BaSrTi2Te6 in P-6m2
functional: MACE-MPA-0 (machine-learned potential)
remark: doubtful: the cell and its end members may not have kept one structure
mixing enthalpy with respect to P63/mmc BaTiTe3 and P63/mmc SrTiTe3: 2.464 meV atom⁻¹

cubic calcium zirconium trioxide in Pm-3m
functional: rigid-ion Morse (force field)
V/N: 14.0 Å3/atom
observed: volume = 12.99 Å³/atom (diffraction)

monoclinic Li3AlGa2S6 in C2, two-dimensional crystal, number of layers: 2
functional: LDA
remark: doubtful: it includes the strain energy of another functional's geometry
cleavage energy: 0.30 J m⁻²

orthorhombic WMo3 in Cmmm
functional: r²SCAN+rVV10
near-Fermi-level density of states (DOS, window half-width ≈ 0.4 eV): 0.548 states/eV per atom

3C-SiC in F-43m, (110) surface, 12.3 Å film, hydrogen-capped
functional: r2SCAN
z_max − z_min of the non-H nuclei in the slab: 10.75 Å
minimum pair distance r_min (H atoms omitted): 1.864 Å

cubic Mg3Sb2P4 in P-43m, neutral Sb vacancy defect (Vac_{Sb}) (site 1 of 2), 36-atom supercell, elemental reference states
functional: r2SCAN
E_f: -1.21 eV

damiaoite (PtIn2), (110) surface, 4.5 Å thick film
functional: PET-OMAD-S (machine-learned potential)
surface formation energy: 0.93 J m⁻²

Ga4AlPAs4 in I-4m2, (100) surface, 6.0 Å film
functional: PBE+D3
EA: 4.65 eV

(001) cubic gold surface in Fm-3m, 6.1 Å thick film
functional: RPBE
remark: doubtful: it includes the strain energy of another functional's geometry
surface formation energy: 0.57 J m⁻²
observed: Au (fcc, Fm-3m): mean surface energy = 1.4 J/m² (solid surface tension)

(11-20) rhombohedral PtCoOSe surface in R3m, 9.4 Å thick film
functional: revPBE
near-Fermi-level density of states (DOS, window half-width ≈ 0.2 eV): 0.658 states/eV per atom

(001) orthorhombic PtSn4 surface in Ccce, 12.8 Å thick film
functional: PET-OMAD-S (machine-learned potential)
surface formation energy: 0.77 J m⁻²

(001) tetragonal PtCu2 surface in I4/mmm, 19.6 Å thick film
functional: LDA
near-Fermi-level density of states (DOS, window half-width ≈ 0.2 eV): 0.401 states/eV per atom

ZrO2 in P42/nmc, (100) surface, 9.0 Å film
functional: r2SCAN
valence band maximum below the vacuum level: 5.33 eV

(10-10) wurtzite zinc telluride surface in P6_3mc, 7.4 Å thick film
functional: HSE06@PBE
calculated min. direct gap: 2.634 eV
observed: ZnTe (P63mc): band gap = 2.3 eV (nanostructure, micro-photoluminescence of single nanowires at room temperature)

hexagonal PtPb in P6_3/mmc
functional: PBE
a-axis lattice constant: 4.387 Å
length of lattice vector c: 5.548 Å
ρ: 14.45 g/cm3
average nearest-neighbor distance: 2.831 Å
smallest interatomic separation: 2.774 Å
observed: a = 4.258, c = 5.467 Å (anti-NiAs type, 298 K)

monoclinic WMoS2Te2 in Cm
functional: LDA
remark: doubtful
electron effective mass m*: 0.54 m_e